DFT results

α-cristobalite GeO2 [P41212] (-1.6% equibiaxial strain in (110)) was studied in PBEsol, where its lattice parameter along the a axis equals 4.964 Å, its lattice parameter c equals 7.070 Å, its density equals 3.990 g/cm³, its mean NN distance equals 1.753 Å, its shortest O nearest-neighbour distance equals 1.753 Å and its longest O bond length in the first coordination shell equals 1.756 Å. Measurements on unstrained GeO2 (α) find a density of 6.239 g/cm³. Measurements on unstrained GeO2 (α-cristobalite type, P41212) find a = 4.99, c = 7.06 Å. LaNi2Zn [P63/mmc] was studied in PBE, where its lattice parameter along the a axis equals 5.272 Å and its lattice parameter c equals 16.47 Å. Within PBEsol, Pb4S2SnTe3 [C2/m] (-1% equibiaxial strain in (001)) is found to have a lattice parameter along the a axis of 13.69 Å, a unit-cell parameter b of 6.173 Å, a lattice parameter c of 9.794 Å, a density of 7.860 g/cm³, a mean NN distance of 2.975 Å and a shortest Te nearest-neighbour distance of 3.087 Å. Within r2SCAN, Ga2LiPd [Fm-3m] (under 5 GPa) is found to have a lattice parameter along the a axis of 6.017 Å, a density of 7.710 g/cm³, a mean NN distance of 2.605 Å, a shortest Pd nearest-neighbour distance of 2.605 Å, a longest Pd bond length in the first coordination shell of 2.605 Å and a dilatation ΔV/V of -4.419 %. When Ga2LiPd (Fm-3m) at ambient pressure is measured, a = 6.055 Å (diffraction).